Ba2ZrS4 (I4/mmm): theory against experiment

### Lattice constant c
| source | value | notes |
|---|---|---|
| revPBE | 15.93 Å | calculated |
| LAK | 15.97 Å | calculated |
| r²SCAN+rVV10 | 15.76 Å | calculated |
| DFT-LDA | 15.44 Å | calculated |
| PBE0 | 15.75 Å | calculated |
| GGA-PBEsol | 15.57 Å | calculated |
| vdW-DF3-opt2 | 15.69 Å | calculated |
| GGA-PBE | 15.81 Å | calculated |
| RPBE | 15.98 Å | calculated |
| r²SCAN | 15.83 Å | calculated |
| HSE | 15.74 Å | calculated |
| optB88-vdW | 15.78 Å | calculated |
| r²SCAN-L | 15.76 Å | calculated |
| vdW-DF2 | 16.17 Å | calculated |
| lab | 15.911 Å | single crystal, 100 K, single-crystal X-ray diffraction |
| lab | 15.964 Å | powder |
| lab | 16.023 Å | powder X-ray diffraction |

### Lattice constant a
| source | value | notes |
|---|---|---|
| BLYP | 5.073 Å | calculated |
| optB88-vdW | 4.972 Å | calculated |
| PBE0 | 4.971 Å | calculated |
| HSE | 4.972 Å | calculated |
| optB86b-vdW | 4.947 Å | calculated |
| GGA-PBE | 4.996 Å | calculated |
| DFT-LDA | 4.883 Å | calculated |
| HSE06+D3 | 4.905 Å | calculated |
| r²SCAN+D3 | 4.958 Å | calculated |
| rev-vdW-DF2 | 4.952 Å | calculated |
| r²SCAN | 4.982 Å | calculated |
| vdW-DF-cx | 4.934 Å | calculated |
| RPBE | 5.047 Å | calculated |
| GGA-PBEsol | 4.927 Å | calculated |
| lab | 4.854 Å | single crystal, 100 K, single-crystal X-ray diffraction |